Calculated properties

Calculations on Zr3C2 in R3m with PET-OMAD-S (machine-learned potential) yield a mean atomic volume of 15.4 Å³ per atom.
With MACE-MPA-0 (machine-learned potential), we obtain for Na<sub>2</sub>PbBr<sub>4</sub> in Cmmm, no. 65 a mean atomic volume of 33.7 Å³ per atom.
Calculations on Fe<sub>4</sub>GaAlSn<sub>2</sub> in Pmmm, no. 47 with MACE-MPA-0 (machine-learned potential) (remark: doubtful: it relaxed to a cell whose proportions differ from the given one's by over 8%) yield a mean atomic volume of 14.2 Å³ per atom.
Experiment gives MgMoO4 (C2/m) at ambient pressure a volume of 13.23 Å³/atom (293 K, diffraction). Calculations on wolframite-type MgMoO4 in P2/c (at 6 GPa) with HSE yield a mean atomic volume of 10.4 Å³ per atom.
Measurements on NaO4Cl (Cmcm) find a volume of 13.58 Å³/atom (diffraction). With HSE, we obtain for NaO<sub>4</sub>Cl in I-42m, no. 121 a mean atomic volume of 13.5 Å³ per atom.
In experiments on KBiS2 (R-3m), the volume is 27.18 Å³/atom (293 K, diffraction). With PBEsol+D3(BJ), we obtain for KBiS<sub>2</sub> in R3m, no. 160 a mean atomic volume of 25.6 Å³ per atom.
With GGA-PBEsol, we obtain for V2PdN in R3m a mean atomic volume of 11.3 Å³ per atom.
In experiments on KZnAs (P63/mmc), the volume is 26.43 Å³/atom (diffraction). With HSE, we obtain for KZnAs in P4/nmm, no. 129 a mean atomic volume of 24.6 Å³ per atom.
With GGA-PBEsol, we obtain for MgCdSeS in I4<sub>1</sub>md, no. 109 a mean atomic volume of 20.0 Å³ per atom.
Calculations on Ba<sub>3</sub>SrTaNbO<sub>9</sub> in P3m1, no. 156 with GGA-PBEsol yield a mean atomic volume of 15.4 Å³ per atom.
Calculations on Hf<sub>2</sub>ZrS<sub>2</sub>TeSe<sub>3</sub> in Cm, no. 8 with rVV10 yield a mean atomic volume of 26.2 Å³ per atom.
When SiC (24-layer polytype, R3m) is measured, the volume is 10.37 Å³/atom (diffraction). With r²SCAN, we obtain for SiC in Imm2, no. 44 a mean atomic volume of 10.9 Å³ per atom.
Calculations on Y<sub>2</sub>AlC in R-3m, no. 166 with LDA yield a mean atomic volume of 20.4 Å³ per atom.
Calculations on AgTeO in P1, no. 1 (-1% biaxial strain in the (001) plane) with r²SCAN yield a mean atomic volume of 20.3 Å³ per atom.
Calculations on W<sub>3</sub>Rh in Pm-3n, no. 223 with r2SCAN+SOC yield a mean atomic volume of 15.4 Å³ per atom.
Calculations on InGaTe3 in P21/m with rVV10 yield a mean atomic volume of 34.7 Å³ per atom.
With HSE, we obtain for Cr2Tl in I4/mmm a mean atomic volume of 14.7 Å³ per atom.
Calculations on PbGe<sub>3</sub>Si in Imm2, no. 44 (+3% uniaxial strain along [010]) with GGA-PBEsol yield a mean atomic volume of 25.6 Å³ per atom.
Calculations on Ga<sub>5</sub>P<sub>4</sub>Bi in R3m, no. 160 with LDA yield a mean atomic volume of 21.6 Å³ per atom.
Calculations on BaCaAu2Ag2 in P-3m1 with LDA yield a mean atomic volume of 23.6 Å³ per atom.
With PET-OMAD-S (machine-learned potential), we obtain for LuAg2In in Fm-3m a mean atomic volume of 19.8 Å³ per atom.
With LDA, we obtain for TiNbCAs in P6<sub>3</sub>mc, no. 186 a mean atomic volume of 13.2 Å³ per atom.
Calculations on Na<sub>2</sub>LaBiSe<sub>4</sub> in P2/m, no. 10 with r²SCAN yield a mean atomic volume of 27.8 Å³ per atom.
Calculations on Tl<sub>3</sub>VO<sub>4</sub> in Imm2, no. 44 (-0.75% uniaxial strain along [100]) with GGA-PBEsol yield a mean atomic volume of 19.1 Å³ per atom.
With HSE, we obtain for IrRh<sub>2</sub>Al<sub>3</sub> in P4/mmm, no. 123 a mean atomic volume of 13.1 Å³ per atom.
With TPSS, we obtain for Zr<sub>2</sub>VMo in Fm-3m, no. 225 (remark: not the ground state) a mean atomic volume of 18.6 Å³ per atom.
Calculations on Ag3SO4F in P-43m (-1% uniaxial strain along [110]) with r2SCAN+D4 yield a mean atomic volume of 13.6 Å³ per atom.
Calculations on HgIn<sub>4</sub>As<sub>4</sub>O in R3m, no. 160 with GGA-PBEsol yield a mean atomic volume of 26.1 Å³ per atom.
Calculations on NbV<sub>2</sub>C<sub>2</sub> in R-3m, no. 166 with LDA yield a mean atomic volume of 10.7 Å³ per atom.
Experiment gives Ca3GeO (Pm-3m) at ambient pressure a volume of 21.14 Å³/atom (diffraction). Calculations on cubic antiperovskite Ca3GeO in Pm-3m (at 8 GPa) with GGA-PBEsol yield a mean atomic volume of 18.4 Å³ per atom.
Calculations on MgSnO<sub>3</sub> in P2<sub>1</sub>/m, no. 11 with r2SCAN+D3(BJ) yield a mean atomic volume of 13.6 Å³ per atom.
Calculations on La4Se3SAt4 in Cm with SCAN+rVV10 yield a mean atomic volume of 38.1 Å³ per atom.